DFT results

Pb2SSe [P4/mmm, no. 123] by DFT-LDA → lattice constant a 4.211 Å, lattice constant c 5.957 Å, density 8.261 g/cm³, mean distance to the nearest neighbour 2.978 Å
PtAuRuAl intermetallic [Pmmm, no. 47], under 9 GPa pressure by GGA-PBEsol → lattice constant a 3.644 Å, lattice constant b 3.899 Å, lattice constant c 3.981 Å, density 15.27 g/cm³, mean distance to the nearest neighbour 2.669 Å
hafnium zirconium titanium oxide HfZr2TiO8 [Pm, no. 6], +0.5% strain applied along the [001] axis by GGA-PBEsol → lattice constant a 6.326 Å, lattice constant b 3.940 Å, lattice constant c 9.510 Å, density 3.761 g/cm³, mean distance to the nearest neighbour 1.933 Å, shortest distance from O to its first shell of neighbours 1.800 Å
CaPbSn2O6 [Amm2] by GGA-PBE → lattice constant a 4.150 Å, lattice constant b 8.109 Å, lattice constant c 8.129 Å, density 7.050 g/cm³, mean distance to the nearest neighbour 2.158 Å, shortest distance from Pb to its first shell of neighbours 2.494 Å
norsethite MgBaC2O6 [R-3c, no. 167], under 12 GPa pressure by GGA-PBE → lattice constant a 4.967 Å, lattice constant c 30.91 Å, density 4.250 g/cm³, mean distance to the nearest neighbour 1.501 Å, shortest distance from O to its first shell of neighbours 1.285 Å, longest distance from O to its first shell of neighbours 1.285 Å [lab value: MgBaC2O6 (R-3c) at ambient pressure: a = 5.021, c = 33.581 Å (single crystal, 293 K, single-crystal X-ray diffraction); MgBaC2O6 (norsethite, R32) at ambient pressure: density = 3.838 g/cm³ (powder, X-ray density)]
beta-WSi2, -3% (0001) biaxial strain by GGA-PBE → lattice constant a 4.475 Å, lattice constant c 6.795 Å, density 10.15 g/cm³, mean distance to the nearest neighbour 2.552 Å, shortest distance from Si to its first shell of neighbours 2.542 Å, longest distance from Si to its first shell of neighbours 2.613 Å [lab value: unstrained WSi2 (CrSi2 type (C40), P6222): density = 10.12 g/cm³ (X-ray density); unstrained WSi2 (hexagonal C40, P6222): a = 4.61, c = 6.415 Å (metastable phase)]
Al4SeS3 [P3m1, no. 156] by PBE+D3(BJ) → lattice constant a 3.592 Å, lattice constant c 15.92 Å, density 2.643 g/cm³, mean distance to the nearest neighbour 2.346 Å
cobalt nickel silicide CoNi2Si6 [Immm, no. 71] by GGA-PBEsol → lattice constant a 3.791 Å, lattice constant b 5.344 Å, lattice constant c 11.37 Å, density 4.970 g/cm³, mean distance to the nearest neighbour 2.308 Å
GaIn2PAs2 [Immm, no. 71], under 1 GPa pressure by GGA-PBEsol → lattice constant a 3.839 Å, lattice constant b 5.501 Å, lattice constant c 11.58 Å, density 6.522 g/cm³, mean distance to the nearest neighbour 2.659 Å, shortest distance from In to its first shell of neighbours 2.681 Å
PtPd2NiSi4 [Pm], -1.5% biaxial strain in the (001) plane by GGA-PBE → lattice constant a 5.436 Å, lattice constant b 3.451 Å, lattice constant c 6.085 Å, density 8.424 g/cm³, mean distance to the nearest neighbour 2.392 Å, shortest distance from Ni to its first shell of neighbours 2.355 Å
CdZnW2O8 [P2], +3% uniaxial strain along [010] by DFT-LDA → lattice constant a 4.727 Å, lattice constant b 5.942 Å, lattice constant c 4.934 Å, density 8.070 g/cm³, mean distance to the nearest neighbour 1.886 Å, shortest distance from Zn to its first shell of neighbours 2.022 Å
B2 CoSi, under 1.5 GPa pressure by GGA-PBEsol → lattice constant a 2.746 Å, density 6.979 g/cm³, mean distance to the nearest neighbour 2.378 Å, mean distance from the Co site to its 8 nearest neighbours 2.378 Å [lab value: CoSi (cubic, P213) at ambient pressure: density = 6.65 g/cm³]
Al4TeSe2S [P3m1, no. 156] by PBE+D3(BJ) → lattice constant a 3.770 Å, lattice constant c 16.33 Å, density 3.515 g/cm³, mean distance to the nearest neighbour 2.472 Å, shortest distance from S to its first shell of neighbours 2.378 Å, longest distance from S to its first shell of neighbours 2.378 Å
hafnium zirconium nitride HfZrN2 [P4mm, no. 99], -1% (001) biaxial strain by GGA-PBEsol → lattice constant a 3.160 Å, lattice constant c 13.67 Å, density 10.87 g/cm³, mean distance to the nearest neighbour 2.235 Å, shortest distance from Zr to its first shell of neighbours 2.235 Å, longest distance from Zr to its first shell of neighbours 2.319 Å
SnO [Cmc21] by rev-vdW-DF2 → lattice constant a 4.600 Å, lattice constant b 5.156 Å, lattice constant c 12.13 Å, density 6.218 g/cm³, mean distance to the nearest neighbour 2.162 Å, shortest distance from Sn to another atom 2.162 Å [lab value: a = 5, b = 5.72, c = 11.12 Å (diffraction, on the paper's own axes); SnO (tP4, P4/nmm): density = 6.45 g/cm³]
yttrium scandium indium nitride YSc3In2N6 [Cm, no. 8], -0.75% strain applied along the [100] axis by GGA-PBE → lattice constant a 14.29 Å, lattice constant b 3.309 Å, lattice constant c 6.530 Å, density 5.920 g/cm³, mean distance to the nearest neighbour 2.255 Å, shortest distance from In to its first shell of neighbours 2.283 Å